First-principles data

At the PBEsol level, tetragonal FeCoNi (100) (space group I4mm, #107) (thickness t = 6.1 Å) shows a magnetic moment of 1.72 μB/atom. According to PET-OMat-S+D3(BJ) (machine-learned potential), monoclinic Ta₂Br₅Cl₃ (space group Cm, #8) has a volume of 27.4 Å³/atom. According to PBEsol, tetragonal NiCu₅ (110) (space group P4/mmm, #123) (thickness t = 5.3 Å) has a work function of 4.84 eV. According to B3LYP, orthorhombic Al₄P₃As (space group Amm2, #38) has a calculated widest gap near the Fermi level of 2.725 eV and a calculated gap between filled and empty levels of 2.725 eV. At the PBEsol level, fluorite-type cobalt disilicide (111) (thickness t = 9.2 Å) shows a density of states within about 0.2 eV of the Fermi level of 0.661 states/eV per atom. According to PET-OMat-S (machine-learned potential), a (100) slab of orthorhombic AlSb (aluminum antimonide) (space group Cmcm, #63) (thickness t = 10.9 Å) has a surface energy of 0.37 J/m2. When SiO2 (amorphous) is measured, the electron affinity is 0.9 eV (300 K, approximate). At the PBE0@PBE level, the (110) surface of β-cristobalite SiO2 (space group I-42d) (8.9 Å film) shows an electron affinity of 3.70 eV. At the rev-vdW-DF2 level, a neutral Te-on-Se antisite (next to 3 Mo) in TiMoSe2Te2 (space group P3m1) (24-atom cell) shows a density of states within about 0.4 eV of the Fermi level of 0.464 states/eV per atom. At the LDA level, a neutral vacant Cr site in tetragonal CaCrF₄ (space group I4/mcm, #140) (24-atom supercell, referenced to the pure elements) (remark: doubtful: it includes the strain energy of another functional's geometry) shows a formation energy of 1.03 eV. According to PBEsol, a neutral vacant Ge site (site 2 of 6) in trigonal SnGe₆Si (space group P3m1, #156) (cell size N_atoms = 32) has a calculated gap between filled and empty levels of 0.000 eV. At the r2SCAN level, 4H-silicon carbide (101̄0) (space group P6₃mc, #186) (film thickness: 5.3 Å, termination: H) shows an electron affinity of 1.73 eV. According to BLYP, tetragonal Fe₂NiPt₅ (space group I4/mmm, #139) has a density of states within about 0.4 eV of the Fermi level of 1.023 states/eV per atom, a spin polarisation near the Fermi level of -50.90 % and a largest spin moment on one atom of 3.100 μB. At the r2SCAN level, a neutral Ge-on-Mg antisite in antifluorite Mg2Ge (space group Fm-3m) (24-atom cell, Ge-rich) shows a formation energy of 1.14 eV. According to PBEsol, orthorhombic WMn₂B₄ (010) (space group Immm, #71) (thickness t = 7.7 Å) has a work function of 5.08 eV. At the revTPSS level, As substituting for Ge (next to 4 Si) in orthorhombic Ge₂Si (space group F222, #22) (-1% (110) biaxial strain ({100} of the parent cubic lattice), 12.5% As-doped) shows a calculated gap between filled and empty levels of 0.000 eV. According to PBEsol, trigonal CaTiO₂Te (112̄0) (space group P3m1, #156) (thickness t = 5.5 Å) has an ionization potential of 4.38 eV. At the r2SCAN+rVV10 level, rhombohedral TiFeI₆ (space group R3, #146) (remark: doubtful) shows a magnetic moment of 0.50 μB/atom. According to r2SCAN, tetragonal ScAu₂ (100) (space group I4/mmm, #139) (thickness t = 5.3 Å) has a work function of 3.95 eV. According to HSE06@PBE, a 2D form of Ga₂TeS (remark: doubtful) has an ionization potential of 6.09 eV. According to r2SCAN+D3(BJ), alpha-magnesium hydride (100) (space group P4₂/mnm, #136) (thickness t = 11.3 Å) has an electron affinity of 2.52 eV. According to LDA, a 2D form of Al₈Te₄SeS₃ (remark: doubtful) has an electron affinity of 3.84 eV. According to HSE06, MgZn2S2Se (space group P3m1) (under +1.5% of biaxial strain in the (0001) plane (on the ordered crystal's own axes)) has a calculated widest gap near the Fermi level of 2.691 eV and a calculated gap between filled and empty levels of 2.691 eV. According to LDA, Cl substituting for S in 3R-Nb₂CS₂ (1 out of 14) (remark: doubtful: it includes the strain energy of another functional's geometry) has a substitution energy of -0.56 eV. According to PBEsol, monoclinic NaLiO₄ (space group P2/m, #10) has a lattice constant a of 3.997 Å, a lattice constant b of 3.307 Å, a lattice constant c of 4.892 Å, a density of 2.412 g/cm³, a mean distance to the nearest neighbour of 1.616 Å and a β of the conventional cell of 90.53 °. In experiments on GeSe (Pnma), the electron affinity is 4.27 eV (ionisation energy less the band gap). At the rev-vdW-DF2 level, a 2D form of alpha-germanium selenide (N = 2 layers) shows an electron affinity of 3.73 eV. According to PET-MAD-S 1.6 (machine-learned potential), orthorhombic BAlN₂ (010) (space group Pmn2₁, #31) (thickness t = 15.1 Å) has a surface energy of 6.06 J/m2. According to r2SCAN+D3(BJ)-ATM, a (100) slab of orthorhombic CuGaS₂ (copper gallium sulfide) (space group Pmn2₁, #31) (thickness t = 3.8 Å) has an ionization potential of 5.35 eV. At the PBEsol level, RuNi3 (space group Pmmn) shows a lattice constant a of 4.103 Å, a lattice constant b of 5.013 Å, a lattice constant c of 4.323 Å, a density of 10.35 g/cm³, a mean distance to the nearest neighbour of 2.487 Å and a shortest distance between two atoms of 2.484 Å. According to PBE, a film, in (112̄0) orientation, of NaBiS₂ (sodium bismuth sulfide) (parent-cubic {110} orientation, thickness of about 8 Å, with replacement of the outermost bismuth by antimony) has an ionization potential of 4.78 eV. At the r2SCAN level, orthorhombic CsAuSe (space group Cmcm, #63) shows a calculated widest gap near the Fermi level of 2.070 eV and a calculated gap between filled and empty levels of 2.070 eV. At the LDA level, orthorhombic TiWGe₂Si₂ (110) (space group F222, #22) (thickness t = 6.2 Å) (remark: doubtful: it includes the strain energy of another functional's geometry) shows a surface energy of 2.29 J/m2. At the PBE level, S substituting for As in CuPt-type Ga₂AsSb (1 out of 7) shows a lattice constant a of 4.262 Å, a lattice constant c of 20.62 Å, a mean distance from the doped site to its 4 nearest neighbours of 2.566 Å and a change in volume per atom of 0.636 %.